How well do first-principles methods describe C2H4AgN5O5 (Cc)?

Volume: calculated: r2SCAN+rVV10 9.69 Å³/atom | expt.: 10.25 Å³/atom (298 K, diffraction)